When a freestanding sheet of chromium sulfide bromide (+2.4% in-plane uniaxial strain perpendicular to the shortest lattice vector) is calculated with DFT-HSE06, the highest spin moment of any atom is 2.881 μ_B.
When rubidium niobium vanadium oxide (Rb2Nb4V2O13) (C2/m) is calculated with PBE+U, the highest spin moment of any atom is 2.540 μ_B.
When NaAg2VF6 (P21/c) is calculated with PBE+U, the highest spin moment of any atom is 1.900 μ_B.
When WReSe4 (P-6m2) is calculated with PBE+D3(BJ) (remark: doubtful), the highest spin moment of any atom is 0.328 μ_B.
We ran DFT-PBE on manganese hafnium oxide (MnHfO3) (R3c) and found that its highest spin moment of any atom is 4.369 μ_B.
We ran DFT (LDA) on CrSb2F12 (P-1) and found that its highest spin moment of any atom is 3.370 μ_B.
When a freestanding sheet of titanium vanadium sulfide (TiVS4) is calculated with DFT (LDA) (remark: doubtful), the highest spin moment of any atom is 0.001 μ_B.
When lanthanum manganese hafnium oxide (La3Mn5HfO14) (P321) is calculated with DFT-r2SCAN, the highest spin moment of any atom is 4.060 μ_B.
When inverse trirutile Mn2TeO6 (P4_2/mnm) (-3% strain along [110], no Poisson relaxation) is calculated with DFT-PBEsol, the highest spin moment of any atom is 2.896 μ_B, the strain energy Es is 12.61 meV atom⁻¹ and the tension-positive uniaxial stress is -12.68 GPa.
We ran HSE06+D3(BJ) on vanadium niobium selenide (VNbSe4) (P2_1/c) and found that its highest spin moment of any atom is 1.931 μ_B.
We ran DFT-PBEsol on GdZnPO (R-3m) (+1% strain along [1-100], no Poisson relaxation) and found that its highest spin moment of any atom is 6.763 μ_B, its strain energy Es is 0.900 meV atom⁻¹ and its tension-positive uniaxial stress is 1.911 GPa.
We ran r2SCAN+rVV10 on iron antimonate (F222) ((100) biaxial strain, ε = +1.6%) and found that its highest spin moment of any atom is 3.845 μ_B.
We ran HSE03 on silver chromium hafnium sulfide (AgCrHfS4) (P2/m) (uniaxial strain ∥ [100]: +0.8%) and found that its highest spin moment of any atom is 3.053 μ_B.
In the lab, LaTiO3 (orthorhombic, Pnma) shows an ordered moment of 0.45 μB (for Ti, 10 K). We ran DFT (LDA) on LaTiO3 (P-3m1) and found that its highest spin moment of any atom is 0.000 μ_B.
When strontium calcium cobalt fluoride (Sr2Ca2Co3F14) (P-62m) is calculated with DFT-r2SCAN, the highest spin moment of any atom is 2.730 μ_B.
As measured, unstrained CrBr3 (rhombohedral BiI3 type, R-3) has an ordered moment of 2.83 μB (for Cr, polarized neutron diffraction). We ran rev-vdW-DF2 on CrBr3 (R-3) (-1.5% uniaxial strain along [1-100], other dimensions held) and found that its highest spin moment of any atom is 2.899 μ_B, its strain energy Es is 1.259 meV atom⁻¹ and its tension-positive uniaxial stress is -0.949 GPa.
When H2InCrO4 (Pm) is calculated with DFT-r2SCAN, the highest spin moment of any atom is 2.906 μ_B.
We ran HSEsol on antiperovskite Fe3RhN ((001) biaxial strain, ε = -0.5%) and found that its highest spin moment of any atom is 3.115 μ_B.
We ran DFT-PBE on CaBeCoGe2 (P4/nmm) and found that its highest spin moment of any atom is 0.000 μ_B.
Experiment gives FeSO4 (CrVO4 type, Cmcm) an ordered moment of 4.1 μB (for Fe). When alpha-ferrous sulfate (AFM stacking of FM (110) layers) is calculated with DFT-PBE, the highest spin moment of any atom is 3.314 μ_B and the energy relative to the ferromagnetically initialized state is -10.67 meV per Fe atom.
We ran PBE+U on Gd2O3 (Ia-3) and found that its highest spin moment of any atom is 6.837 μ_B.
When K3MoF6 (Fm-3m) (at 15 GPa) is calculated with rSCAN, the highest spin moment of any atom is 2.577 μ_B.
When FeOCl (P2/c) (-0.5% uniaxial strain along [100]) is calculated with DFT (LDA), the highest spin moment of any atom is 3.779 μ_B.
When manganese metastannate (R3c) ((0001) biaxial strain, ε = +2%) is calculated with DFT (LDA), the highest spin moment of any atom is 4.256 μ_B.
When the Gd-Au-Al compound Gd3Au6Al2 (Im-3m) is calculated with PBE+U, the highest spin moment of any atom is 7.000 μ_B.
We ran DFT-HSE06 on lithium manganese oxide (LiMn2O3) (C2/c) (remark: not the ground state) and found that its highest spin moment of any atom is 4.079 μ_B.
When calcium zirconium vanadium oxide (Ca2ZrVO6) (P-1) is calculated with DFT-r2SCAN, the highest spin moment of any atom is 0.960 μ_B.
When CrSeO4 (C2/c) is calculated with DFT-PBEsol, the highest spin moment of any atom is 3.533 μ_B.
We ran DFT (LDA) on Mn2Cu3Ni3 (P-4m2) and found that its highest spin moment of any atom is 3.321 μ_B.
When chromium(II) bromide (C2/m) (under 3 GPa pressure) is calculated with rVV10 (remark: not the ground state), the highest spin moment of any atom is 3.464 μ_B.
When titanium cobalt aluminum carbide (Ti3CoAl2C) (Fd-3m) is calculated with DFT-PBE, the highest spin moment of any atom is 0.000 μ_B.
We ran DFT-r2SCAN on silver manganese iron oxide (Ag6MnFe2O6) (C2/c) and found that its highest spin moment of any atom is 4.390 μ_B.